## α-trilithium antimonide
PBE results
electron effective mass m*: 0.28 m0

## gallium monoarsenide
PBE+D3 results
cell volume per atom: 23.2 Å3/atom
measured: volume 22.59 Å³/atom (diffraction)

## Sb3AlP4 (P-4m2)
PBEsol results
theoretical energy band gap: 0.00 eV

## YSeH (P-6m2)
PBEsol on HSE06 bands + SOC results
isotropically averaged electron mobility μe at room temperature: 381.7 cm2/V·s
μe in the basal plane at room temperature: 470.6 cm2/V·s
electron mobility parallel to c at room temperature: 203.8 cm2/V·s
μe along the stress axis at room temperature: 470.6 cm2/V·s
average electron mobility perpendicular to the stress at room temperature: 337.2 cm2/V·s
isotropically averaged hole mobility (T = 300 K): 427.7 cm2/V·s

## cubic boron monophosphide
PBEsol results
electron effective mass m*: 0.31 m0
measured: electron mass 0.67 m_e (zincblende, 300 K)

## ZrRuCoSi2 (I-4m2)
SevenNet-0 (machine-learned potential) results
softest optical mode frequency at q = 0 (negative if unstable): 122.8 cm⁻¹

## hcp Ru (P63/mmc)
r2SCAN results
DOS near EF (about ±0.2 eV): 0.752 states/eV per atom
⟨vF⟩: 7.150 10⁵ m/s

## TiSi2C3 (P3m1), -0.75% biaxial strain in the (0001) plane
LDA results
strain energy Es: 1.889 meV/atom
mean in-plane stress σ∥ (positive = tensile): -3.773 GPa